First-principles data

compound  symmetry  case  method  remark  result  experimental value
Mo<sub>2</sub>Re<sub>2</sub>S<sub>5</sub>Se<sub>3</sub>  Cm, no. 8  -  PBE+D3(BJ)  -  E<sub>f</sub> -0.60 eV per atom  -
Cd3SSeTe  P3m1  -  Stillinger-Weber (force field)  -  cell volume per atom 28.6 Å^3/atom  -
barium metaplumbate  Imma, no. 74  -  r²SCAN  -  effective mass of electrons 0.54 mₑ  -
L12 PdAu<sub>3</sub>  -  -1.5% uniaxial strain along [001]  GGA-PBEsol  doubtful  average DOS within approximately ±0.2 eV of the Fermi level 0.321 states/eV per atom  -
Ga4Al3As7  Cm  -  MACE-MPA-0 (machine-learned potential)  without LO-TO splitting  ω<sub>max</sub>(Γ) 336 cm⁻¹  -
Al4P2AsSb  Pmm2  -  revTPSS  -  cell volume per atom 23.2 Å^3/atom  -
Ga<sub>2</sub>TeSe  R3m, no. 160  -  PET-OMat-S+D3(BJ) (machine-learned potential)  -  second-order elastic constant C<sub>44</sub> 9.31 GPa; Hill-averaged Poisson ratio 0.258  -
GeBi<sub>2</sub>Te<sub>4</sub>  -  sheet, +6% biaxial strain in its plane  revPBE  doubtful  work function Φ 4.84 eV  -
ScPbPBr<sub>2</sub>  P-6m2, no. 187  -  r²SCAN+rVV10  doubtful  effective mass of electrons 1.73 mₑ  -
LaBN2  P-1  -3% biaxial strain in the (010) plane  GGA-PBEsol  -  lattice parameter a 6.355 Å; unit-cell parameter b 6.897 Å; cell parameter along the c axis 7.523 Å; crystallographic density D<sub>x</sub> 6.149 g/cm^3; ⟨d<sub>NN</sub>⟩ 1.697 Å; shortest La nearest-neighbour distance 2.358 Å  LaBN2 (P-1): a = 6.613, b = 6.87, c = 7.798 Å (diffraction, on the paper's own axes)
Cd<sub>4</sub>Zn<sub>2</sub>S<sub>3</sub>Se<sub>3</sub>  P3m1, no. 156  +1.5% biaxial strain in the (0001) plane  PET-OMAD-S (machine-learned potential)  -  cell volume per atom 24.9 Å^3/atom  -
spinel magnesium orthosilicate  -  -1% biaxial strain in the (001) plane  mBJ  -  theoretical band-gap energy 7.04 eV  unstrained Mg2SiO4 (forsterite, Pnma): band gap = 8.7 eV (300 K, normal-incidence specular reflectance)
InGaAsSb  Pm, no. 6  -  PET-OMAD-S (machine-learned potential)  -  cell volume per atom 28.4 Å^3/atom  -
Li2RhGa  F-43m  -1.5% biaxial strain in the (001) plane  PET-OMat-S (machine-learned potential)  -  strain-induced change in total energy 1.401 meV atom⁻¹; mean in-plane normal stress in the tension-positive convention -1.080 GPa  -
HgZnS2  P3m1  -  HSE03  -  theoretical smallest direct gap 1.304 eV  -
rocksalt zinc oxide  -  -  DFT-LDA  -  Voigt–Reuss–Hill shear modulus 75.39 GPa; modulus of elasticity (Hill average) 201.7 GPa; energy difference ΔE with respect to the wurtzite phase 108.3 meV atom⁻¹  ZnO (hexagonal, P63mc): Young's modulus = 122 GPa (293 K, polycrystal average from single-crystal data); ZnO (wurtzite, P63mc): shear modulus = 43 GPa (Voigt average from measured single-crystal stiffnesses)
TmIrNiAs<sub>2</sub>  P4/nmm, no. 129  -  GGA-PBE  -  E<sub>f</sub> -0.67 eV per atom  -
Re<sub>2</sub>MoO<sub>9</sub>  I4/mmm, no. 139  I4/mmm order with 56% unlike pairs  revPBE+U  doubtful: it includes the strain energy of another functional's geometry  relative energy vs. P4/mmm ordering -2.136 meV atom⁻¹  -
strontium hydride  Fm-3m, no. 225  -  r²SCAN  -  cell volume per atom 16.8 Å^3/atom  SrH2 (Pnma): volume = 14.93 Å³/atom (293 K, diffraction)
HfZrNbN<sub>3</sub>  P3m1, no. 156  -  LAK  doubtful: it includes the strain energy of another functional's geometry  E<sub>f</sub> -1.52 eV per atom  -
Zn<sub>7</sub>S<sub>4</sub>Se<sub>3</sub>  R3m, no. 160  R3m order with 29% unlike pairs  Stillinger-Weber (force field)  -  second-order elastic constant C<sub>44</sub> 29.39 GPa; Hill-averaged Poisson ratio 0.334; speed of sound (longitudinal, polycrystalline) 5.205 km/s; polycrystalline shear wave velocity 2.600 km/s; elastic Debye temperature θ<sub>D</sub> 314.1 K  -
MgZnO<sub>2</sub>  R-3m, no. 166  -2.4% biaxial strain in the (0001) plane  GGA-PBEsol  without LO-TO splitting  ω<sub>max</sub>(Γ) 558 cm⁻¹  -
Y<sub>2</sub>InN<sub>3</sub>  P-3m1, no. 164  -  r²SCAN  -  cell volume per atom 13.9 Å^3/atom  -
t-zirconia  -  -  MACE-MPA-0 (machine-learned potential)  -  cell volume per atom 11.8 Å^3/atom  volume = 11.13 Å³/atom (diffraction)